Computed values

compound	symmetry	system	functional	remark	result	experiment
(211)-oriented inverse perovskite InTi3N surface	-	-	DFT (r2SCAN)	-	surface energy 2.03 J/m2	-
Ag2Al2Se3S	C2	-	hybrid DFT (HSE06)	-	calculated band gap 2.50 eV	-
BiLaCaSrO6	Pc, monoclinic	-	r2SCAN+rVV10	-	share of the equilibrium shape on its main form of face 30 %	-
MgB2O4	Pbcn, orthorhombic	-	DFT (r2SCAN)	-	net moment 0.00 μB/atom	-
tetragonal YOF	-	-	DFT (r2SCAN)	-	calculated band gap 5.59 eV	YOF (R-3m): band gap 7.2 eV (powder)
AuTc2Hf3	P4/mmm, tetragonal	-	DFT (r2SCAN)	-	net moment 0.00 μB/atom	-
(12-31)-oriented Ru6Nb7B8 surface	P6/m, hexagonal	-	DFT (r2SCAN)	on (12−31), with the saddle 0.73 eV below the gas	barrier to splitting gaseous H2O in r2SCAN 0.00 eV	-
Cu11Th3	Immm, orthorhombic	-	r2SCAN+rVV10	-	elongation of the equilibrium shape 1.05; flatness of the equilibrium shape 1.006; share of the equilibrium shape on its main form of face 38 %; mean surface energy of the equilibrium shape 1.66 J/m²; formation energy of a 5 nm particle 0.081 eV per atom; sphericity of the equilibrium shape 0.96	-
K2PbCr2O8	R-3m	-	r2SCAN+rVV10	-	holes' least distance to the next band, among the states near their edge 0.16 eV; hole mass in the lightest direction 4.38 mₑ; hole mass in the heaviest direction 6.42 mₑ; distance from the holes' edge to the other spin's 0.00 eV; holes' distance to the next band at their edge 0.55 eV	-
Sb4P3O16Se	Cm	-	vdW-DF-cx	-	calculated band gap 0.64 eV	-
Rb2SiF6	Fm-3m	-	r2SCAN+rVV10	-	mean electron mass 0.54 m_e	-
(0001)-oriented CuMgLuAs2 surface	P3m1, trigonal	-	DFT (r2SCAN)	may be polar	surface energy 0.83 J/m2	-
(310)-oriented W4Nb surface	C2/m, monoclinic	-	DFT (r2SCAN)	-	work function 4.49 eV	-
ordered AgGaSe1.5S0.5	C2, monoclinic	interstitial O (O_i)	r2SCAN, against HSE06's band edges	-	defect's acceptor level, above the valence-band top 1.38 eV; defect's deepest level, from the nearer band edge 0.26 eV	-
SbTe	Fm-3m, cubic	-	r2SCAN+rVV10	-	volume 30.8 Å³/atom	-
(001)-oriented InBe2Zr2 surface	P4/mbm, tetragonal	-	RPBE	-	adsorption energy of CO by RPBE -3.14 eV	-
PrCuSe2	P21/c	-	hybrid DFT (HSE06)	4f levels left out	calculated band gap 1.60 eV	-
YSb3Te6	R3m, rhombohedral	neutral Sb monovacancy (V_Sb), at the Sb-rich extreme	DFT (r2SCAN)	-	defect formation energy 1.35 eV	-
La5Sr3Li4O12	Pm, monoclinic	-	r2SCAN+rVV10	-	mean surface energy of the equilibrium shape 1.04 J/m²; share of the equilibrium shape on its main form of face 20 %; flatness of the equilibrium shape 1.141; elongation of the equilibrium shape 1.04; sphericity of the equilibrium shape 0.92; formation energy of a 5 nm particle -2.927 eV per atom	-
Cu2Sc5	C2/c, monoclinic	-	DFT (r2SCAN)	-	net moment 0.00 μB/atom	-
(01-15)-oriented Ti8C3N2 surface	R-3m, rhombohedral	-	DFT (r2SCAN)	-	surface energy 2.52 J/m2	-
beta-GaAgO2	-	-	hybrid DFT (HSE06)	-	calculated band gap 1.84 eV	band gap 2.2 eV (powder)
ordered CuGa0.5Al0.5S2	I-4, tetragonal	-	DFT (r2SCAN)	-	electronic permittivity by r2SCAN 6.65	-
BiGdS3	R3c, rhombohedral	-	r2SCAN+rVV10	-	energy of formation -1.37 eV/atom	-